DFT results

Within hybrid DFT (HSE06), La3CuGe3 (space group Imm2) (remark: without LO-TO splitting) is found to have a highest-frequency Γ mode without LO–TO splitting of 236 cm⁻¹.

La2Zn2AsSbO2 (space group P4mm) (biaxially strained by +1.6% in the (001) plane) was studied in DFT (r2SCAN) (remark: without LO-TO splitting), where its highest-frequency Γ mode without LO–TO splitting equals 396 cm⁻¹.

Zn5Cu4 (space group I4/mmm) was studied in DFT (PBEsol) (remark: without LO-TO splitting), where its highest-frequency Γ mode without LO–TO splitting equals 205 cm⁻¹.

Within DFT (PBEsol), MgGa2Ge2 (space group I4/mmm) (remark: without LO-TO splitting) is found to have a highest-frequency Γ mode without LO–TO splitting of 264 cm⁻¹.

Within PET-OMAD-S (machine-learned potential), MgRh5 (space group R32) (3 GPa) (remark: without LO-TO splitting) is found to have a highest-frequency Γ mode without LO–TO splitting of 340 cm⁻¹.

Within GFN1-xTB (tight binding), InAl4NAs4 (space group R3m) (fixed InGa4NAs4 cell) (remark: without LO-TO splitting) is found to have a highest-frequency Γ mode without LO–TO splitting of 546 cm⁻¹.

Within hybrid DFT (HSE06), MgRuIn (space group Pmmm) (remark: without LO-TO splitting) is found to have a highest-frequency Γ mode without LO–TO splitting of 310 cm⁻¹.

ordered Ga0.25Sc0.25In0.5N (space group Cm) was studied in DFT (PBEsol) (remark: without LO-TO splitting), where its highest-frequency Γ mode without LO–TO splitting equals 597 cm⁻¹.

Pt2AgGa2 (space group P-3m1) was studied in HISS (remark: without LO-TO splitting), where its highest-frequency Γ mode without LO–TO splitting equals 215 cm⁻¹.

Within MACE-MPA-0 (machine-learned potential), ordered AlAs0.6P0.4 (space group R3m) (remark: without LO-TO splitting) is found to have a highest-frequency Γ mode without LO–TO splitting of 421 cm⁻¹.

Zr2MoAu (space group Fm-3m) (biaxially strained by +1% in the (001) plane) was studied in DFT (r2SCAN) (remark: without LO-TO splitting), where its highest-frequency Γ mode without LO–TO splitting equals 195 cm⁻¹.

Within HSEsol, AgMg2AlTe4 (space group I-42m) (1.5 GPa) (remark: without LO-TO splitting) is found to have a highest-frequency Γ mode without LO–TO splitting of 327 cm⁻¹.

LaSnSbO6 (space group P312) was studied in PET-MAD-S 1.6 (machine-learned potential) (remark: without LO-TO splitting), where its highest-frequency Γ mode without LO–TO splitting equals 658 cm⁻¹.

Within DFT (r2SCAN), AlB6N4P3 (space group R3m) (biaxially strained by +3% in the (0001) plane) (remark: without LO-TO splitting) is found to have a highest-frequency Γ mode without LO–TO splitting of 1160 cm⁻¹.

Within PET-MAD-S 1.6 (machine-learned potential), SrHgSn (space group P63mc) (+2% [0001] uniaxial strain, lateral dimensions fixed) (remark: without LO-TO splitting) is found to have a highest-frequency Γ mode without LO–TO splitting of 129 cm⁻¹.

Sn2GaSbS5 (space group R3m) was studied in rVV10 (remark: without LO-TO splitting), where its highest-frequency Γ mode without LO–TO splitting equals 287 cm⁻¹.

Ca4BiTe2Br (space group I4/mmm) (1.5 GPa) was studied in PBEsol0 (remark: without LO-TO splitting), where its highest-frequency Γ mode without LO–TO splitting equals 198 cm⁻¹.

Within PET-OMat-S (machine-learned potential), ZrRhPdCu (space group Pmmm) (fixed ZrRhPdAu cell) (remark: without LO-TO splitting) is found to have a highest-frequency Γ mode without LO–TO splitting of 174 cm⁻¹.

orthorhombic CdP2 (uniaxial strain ∥ [010]: -0.5%) was studied in DFT (PBEsol) (remark: without LO-TO splitting), where its highest-frequency Γ mode without LO–TO splitting equals 460 cm⁻¹. Measurements on unstrained CdP2 (P43212) find a highest zone-centre phonon of 465.7 cm⁻¹ (single crystal, infrared reflectance).

Within DFT (PBEsol), FrK2F3 (space group P-3m1) (uniaxial strain ∥ [0001]: +2.4%) (remark: without LO-TO splitting) is found to have a highest-frequency Γ mode without LO–TO splitting of 268 cm⁻¹.

Within DFT (PBEsol), SrMgO2 (space group P3121) (fixed BaMgO2 cell) (remark: without LO-TO splitting) is found to have a highest-frequency Γ mode without LO–TO splitting of 557 cm⁻¹.

In4GeSb2S (space group I-42m) was studied in DFT (PBEsol) (remark: without LO-TO splitting), where its highest-frequency Γ mode without LO–TO splitting equals 212 cm⁻¹.

C38-type MnAlGe (uniaxial strain ∥ [001]: -2%) was studied in DFT (r2SCAN) (remark: without LO-TO splitting), where its highest-frequency Γ mode without LO–TO splitting equals 367 cm⁻¹.

Within DFT (r2SCAN), Pt4Pd3In (space group I4/mmm) (remark: without LO-TO splitting) is found to have a highest-frequency Γ mode without LO–TO splitting of 199 cm⁻¹.

Within MACE-MPA-0+D3(BJ) (machine-learned potential), YHBrI (space group P63mc) (3 GPa) (remark: without LO-TO splitting) is found to have a highest-frequency Γ mode without LO–TO splitting of 1038 cm⁻¹.

Within r²SCAN+D3(BJ), ordered InTe0.25Se0.5S0.25 (space group Cm) (biaxially strained by -1.5% in the (100) plane) (remark: without LO-TO splitting) is found to have a highest-frequency Γ mode without LO–TO splitting of 278 cm⁻¹.

Within MACE-MPA-0 (machine-learned potential), Mg2Hg3SeTe4 (space group R3m) (on the lattice of Mg2Hg3STe4) (remark: without LO-TO splitting) is found to have a highest-frequency Γ mode without LO–TO splitting of 250 cm⁻¹.

InSn (space group P4/mmm) (+2% uniaxial strain along [100]) was studied in DFT (r2SCAN) (remark: doubtful: the k-mesh, or the interpolation on it, may be too coarse; without LO-TO splitting), where its highest-frequency Γ mode without LO–TO splitting equals 80 cm⁻¹.

Pt2ZnGa2 (space group P-3m1) was studied in WC (remark: without LO-TO splitting), where its highest-frequency Γ mode without LO–TO splitting equals 224 cm⁻¹.

Sr2FeO2F2 (space group I4/mmm) was studied in HSE03 (remark: without LO-TO splitting), where its highest-frequency Γ mode without LO–TO splitting equals 483 cm⁻¹.

Rh2PdSi2 (space group P4/mbm) was studied in DFT (PBEsol) (remark: without LO-TO splitting), where its highest-frequency Γ mode without LO–TO splitting equals 460 cm⁻¹.

Within hybrid DFT (HSE06), MgHgTh2N4 (space group Pmm2) (remark: without LO-TO splitting) is found to have a highest-frequency Γ mode without LO–TO splitting of 562 cm⁻¹.